Computed values

Crystal & Symmetry & Case & Theory & Remark & Result & observed \\
\hline
In₂PbBr₆ & #146 & - & r²SCAN+rVV10 & - & theoretical lowest direct bandgap 2.607 eV & - \\
Ti₅Ir₄Al & #123 & - & DFT-PBEsol & without LO-TO splitting & highest optical phonon frequency at Γ 339 cm⁻¹ & - \\
AlS & P63/mmc & at 1.5 GPa & r²SCAN+rVV10 & - & cell volume per atom 21 Å3/atom & - \\
NiAs-type AuSn & - & +0.5% [11-20] uniaxial strain & DFT-PBEsol & doubtful: the k-mesh, or the interpolation on it, may be too coarse & strain-induced change in total energy 0.013 meV per atom; tension-positive uniaxial stress 0.117 GPa & - \\
BaY₂O₄ & #227 & - & hybrid DFT (HSE06) & - & theoretical lowest direct bandgap 5.254 eV & - \\
1T-SnSe₂ & - & pressure: 4 GPa & PET-MAD-S 1.6+D3(BJ) (machine-learned potential) & - & average lattice thermal conductivity at 300 K 6.235 W/(m·K); κ_L (⊥ c, 300 K) 7.910 W/(m·K); κ_L along the c axis at 300 K 2.887 W/(m·K); directionally averaged lattice thermal conductivity at 300 K without isotope scattering 6.374 W/(m·K) & SnSe2 (P-3m1) at ambient pressure: thermal conductivity = 6.9 W/(m K) (single crystal, in the basal plane, 300 K, laser flash), thermal conductivity = 0.9 W/(m K) (single crystal, along c, 300 K, laser flash) \\
CsCl-type FeSi & - & biaxial ε_∥ = +2%, (110) plane & DFT (LDA) & doubtful: the average over energy may be far from the value at the Fermi level itself, and can even change the other way & average DOS within approximately ±0.2 eV of the Fermi level 0.373 states/eV per atom & - \\
LuAl & #221 & +1.6% [001] uniaxial strain, lateral dimensions fixed & DFT (r2SCAN) & without LO-TO splitting & highest optical phonon frequency at Γ 237 cm⁻¹ & - \\
AgCu₂SiS₄ & #121 & - & DFT (LDA) & - & average DOS within approximately ±0.2 eV of the Fermi level 0.684 states/eV per atom & - \\
MgZn2C3N6 & C2/m & - & DFT (r2SCAN) & - & enthalpy of formation -0.3 eV per atom & - \\
CuGa₃As₂Te₂ & #115 & biaxial ε_∥ = +1%, (110) plane & DFT-PBEsol & - & lowest optical phonon frequency at Γ (imaginary shown as negative) 48.24 cm⁻¹ & - \\
N & #15 & pressure: 2 GPa & PBEsol+D3(BJ) & - & lowest optical phonon frequency at Γ (imaginary shown as negative) 79.61 cm⁻¹ & - \\